At the r²SCAN level, tetragonal In1 Pt5 Si1 (P4/mmm) shows a density of states within about 0.2 eV of the Fermi level of 0.408 states/eV per atom.
At the r²SCAN level, PNO (I212121) (-0.8% uniaxial strain along [100]) shows an energy relative to the unstrained cell of 0.267 meV/atom and a uniaxial stress, positive in tension of -0.840 GPa.
At the r²SCAN level, rhombohedral Ba1 Ca3 Si8 (R32) shows a highest zone-centre vibration of the computed cell of 439.4 cm⁻¹ and an energy of mixing from BaSi2 and CaSi2 in the P4332 structure of 11.43 meV/atom.
At the vdW-DF-C09 level, monoclinic Ca5 O6 V1 (C2/m) (+1% uniaxial strain along [010]) (remark: not the ground state) shows a largest spin moment on one atom of 2.514 μB.
At the PBEsol level, KSrHgBi (F-43m) shows a bulk modulus of 26 GPa.
According to r²SCAN, tetragonal Ag3 In1 Sb2 (I4/mmm) has a density of 7.891 g/cm³, a mean distance to the nearest neighbour of 2.803 Å, a lattice constant a of 3.966 Å, a lattice constant c of 18.24 Å and a mean distance from the Ag site to its 6 nearest neighbours of 2.918 Å.
At the PET-OMat-S+D3(BJ) (machine-learned potential) level, delafossite silver aluminum oxide (R-3m) (+4.5% shear strain between [0001] and [11-20]) shows an energy relative to the unstrained cell of 1.346 meV/atom and a shear stress of 0.921 GPa.
According to PBEsol+DMFT, tetragonal Ga2 Lu1 Pd2 (I4/mmm) (on the lattice of LuPd2Si2) has a largest lasting moment of a d shell in the paramagnet of 0.023 μB, a largest instantaneous moment of a d shell of 0.755 μB and a mass enhancement of the quasiparticles of 1.012.
At the HSE12s level, hexagonal vanadium diboride shows a lowest optical phonon at the zone centre (negative if imaginary) of 490.3 cm⁻¹.
In experiments on unstrained AgGaTe2 (I-42d), the band gap is 1.15 eV. According to PBEsol, chalcopyrite silver gallium telluride (-3% biaxial strain in the (110) plane) has a calculated smallest direct gap of 0.473 eV.
According to r²SCAN, Cs2Ga2SeTe3 (C2) (remark: without LO-TO splitting) has a top optical phonon of 226 cm⁻¹.
According to rVV10, monoclinic Ga3 In1 Te10 (Cm) (remark: doubtful) has a hole mass (harmonic mean over directions) of 0.430 m_e.
At the PBEsol level, monoclinic Al1 Ni3 Sr1 Zn1 (P2/m) shows an energy of formation of -0.3 eV per atom.
According to PBEsol, MgZnCd2Te4 (Cm) (+3% biaxial strain in the (010) plane) has a lowest optical phonon at the zone centre (negative if imaginary) of 32.86 cm⁻¹.
According to HSE06, cubic Cu2 La1 Sc1 (Fm-3m) has a density of states within about 0.2 eV of the Fermi level of 0.556 states/eV per atom.
According to HSE06, GaAl6N3As4 (C2/m) has an energy of formation of -0.4 eV per atom.
According to r²SCAN, tetragonal Cd1 Pb2 Se1 Te2 (I-4m2) has an energy of formation of -0.4 eV per atom.
At the r2SCAN+rVV10 level, trigonal Hf4 S5 Te3 (P3m1) shows a volume of 26 Å³ per atom.
At the PBEsol level, trigonal Ag1 Cl3 Mg1 (P-31m) (-1.2% biaxial strain in the (11-20) plane) shows a volume of 22 Å³ per atom.
At the MS0 level, CsBrF2 (R-3m) (+0.75% biaxial strain in the (0001) plane) shows a volume of 25 Å³ per atom.
According to PBEsol, rhombohedral Au2 In4 Ni1 (R-3m) has a density of states within about 0.2 eV of the Fermi level of 0.412 states/eV per atom.
According to PBEsol, cubic BaFeO3 (+1.2% biaxial strain in the (111) plane) has a lowest optical phonon at the zone centre (negative if imaginary) of 153.2 cm⁻¹.
According to MACE-MPA-0 (machine-learned potential), orthorhombic C1 N1 Ta1 V1 (Imm2) has a shear modulus (Hill average) of 121.5 GPa, a Young's modulus (Hill average) of 322.2 GPa, a Poisson's ratio (Hill average) of 0.325, a longitudinal speed of sound in a polycrystal of 6.696 km/s, a transverse speed of sound in a polycrystal of 3.406 km/s and an elastic Debye temperature of 523.7 K.
According to MACE-MPA-0 (machine-learned potential), rhombohedral Al1 Ga2 O6 Sc1 (R-3) has a lowest optical phonon at the zone centre (negative if imaginary) of 121.2 cm⁻¹.
In the lab, Rb2SnCl6 (Fm-3m) shows an optical gap of 4.42 eV (powder, diffuse reflectance). According to HSE06, vacancy-ordered double perovskite rubidium hexachlorostannate (Fm-3m) has a calculated smallest direct gap of 3.924 eV.
At the PBEsol level, hexagonal Al3 Cd1 Ge2 La3 (P-62m) shows a density of states within about 0.2 eV of the Fermi level of 0.375 states/eV per atom, a shear modulus (Hill average) of 32.34 GPa, a Young's modulus (Hill average) of 84.35 GPa, an elastic constant C11 of 93.43 GPa, an elastic constant C12 of 58.47 GPa and an elastic constant C13 of 54.93 GPa.
According to PBEsol, trigonal Cd3 S8 Zn5 (P3m1) has a hole mass (harmonic mean over directions) of 0.524 m_e, a shear modulus (Hill average) of 25.72 GPa, a Young's modulus (Hill average) of 68.74 GPa, an elastic constant C11 of 103.7 GPa and an elastic constant C12 of 53.56 GPa.
At the r²SCAN level, RbHS (R3m) (at 3 GPa) shows a density of 2.961 g/cm³, a mean distance to the nearest neighbour of 1.890 Å and a shortest distance from Rb to another atom of 2.988 Å.
According to PBEsol, Sr2SiO4 (P21/m) has a calculated band gap of 4.6 eV.
According to r²SCAN, rhombohedral B2 O6 Pt1 Sr1 (R-3) (+2% biaxial strain in the (11-20) plane) has a static permittivity of 9.
At the evGW0@r2SCAN level, cubic Hg1 Mg3 Te4 (P-43m) shows a calculated band gap of 2.4 eV.
According to HSEsol, cubic Mg3 Y1 (Pm-3m) has a calculated band gap of 0.0 eV.